{"compound": "TiTaCN", "space_group": "P3m1", "method": "DFT (PBE)", "average volume per atom [Å3/atom]": 10.8}
{"compound": "Mg3In2GeO8", "space_group": "No. 8", "method": "DFT (PBEsol)", "computed lowest direct bandgap [eV]": 1.947}
{"compound": "Sc3CoC4", "space_group": "Immm", "system": "+2% biaxial strain in the (001) plane", "method": "DFT (PBE)", "a [angstrom]": 3.495, "b lattice parameter [angstrom]": 4.424, "cell length c [angstrom]": 11.83, "calculated density [g/cm^3]": 4.390, "⟨dNN⟩ [angstrom]": 1.878, "d_min(Co–first shell) [angstrom]": 2.081, "lab value": "Sc3CoC4 (Immm): a = 3.393, b = 4.369, c = 11.985 Å (X-ray diffraction at room temperature, on the paper's own axes)"}
{"compound": "ordered Hf0.8Zr0.2N", "space_group": "No. 166", "system": "-0.5% biaxial strain in the (0001) plane", "method": "DFT (PBE)", "average DOS within approximately ±0.2 eV of the Fermi level [states/eV per atom]": 0.315, "strain energy Es [meV per atom]": 0.826, "mean in-plane stress σ∥ (positive = tensile) [GPa]": -2.330}
{"compound": "GaB4P5", "space_group": "No. 8", "system": "+3.6% shear strain between [001] and [010]", "method": "PBE+D3", "remark": "doubtful", "directionally averaged hole effective mass (harmonic mean) [m0]": 0.316}
{"compound": "Pb2RuSnO6", "space_group": "I4/m", "method": "r2SCAN meta-GGA", "net spin moment [μ_B/atom]": 0.20}
{"compound": "SbBN2", "space_group": "No. 187", "method": "DFT-LDA", "average volume per atom [Å3/atom]": 11.9}
{"compound": "Hf3WO8", "space_group": "No. 115", "method": "DFT (PBE)", "average volume per atom [Å3/atom]": 11.0}
{"compound": "Ti2NiB2", "space_group": "No. 63", "method": "DFT (PBE)", "average volume per atom [Å3/atom]": 10.6}
{"compound": "InGa2N3", "space_group": "No. 119", "system": "+2% uniaxial strain along [001]", "method": "DFT (PBEsol)", "directionally averaged hole effective mass (harmonic mean) [m0]": 0.194, "strain energy Es [meV per atom]": 2.157, "uniaxial stress (+ tensile, − compressive) [GPa]": 2.875}
{"compound": "macedonite (lead titanate)", "system": "-1% biaxial strain in the (110) plane", "method": "DFT (PBEsol)", "a [angstrom]": 3.867, "cell length c [angstrom]": 4.151, "calculated density [g/cm^3]": 8.110, "⟨dNN⟩ [angstrom]": 2.000, "d_min(Pb–first shell) [angstrom]": 2.515, "longest center-to-vertex distance in the Pb coordination polyhedron [angstrom]": 2.790, "lab value": "unstrained PbTiO3 (P4mm): density = 7.9 g/cm³ (single crystal); unstrained PbTiO3 (tetragonal perovskite, P4mm): a = 3.904, c = 4.152 Å (300 K)"}
{"compound": "WMoS2Se2", "space_group": "Pm", "system": "-1.5% biaxial strain in the (001) plane", "method": "PBE+D3(BJ)", "electron effective mass m* [m0]": 0.53}
{"compound": "V6SiAs", "space_group": "Pm-3", "method": "DFT (PBE)", "remark": "without LO-TO splitting", "ω_max(Γ) [cm-1]": 335}
{"compound": "VReS3Te", "space_group": "No. 156", "method": "PBE+D3(BJ)", "calculated density [g/cm^3]": 6.796, "⟨dNN⟩ [angstrom]": 2.419, "a [angstrom]": 3.290, "cell length c [angstrom]": 12.02, "average nearest-neighbor distance at the 6-coordinate V site [angstrom]": 2.503}
{"compound": "BaFe2Cr2O8", "space_group": "R-3", "method": "r2SCAN meta-GGA", "maximum spin magnetic moment on a single atom [μ_B]": 4.030}
{"compound": "ReSSe", "space_group": "No. 160", "method": "r2SCAN meta-GGA", "remark": "doubtful: it includes the strain energy of another functional's geometry", "enthalpy of formation [eV/atom]": -0.19}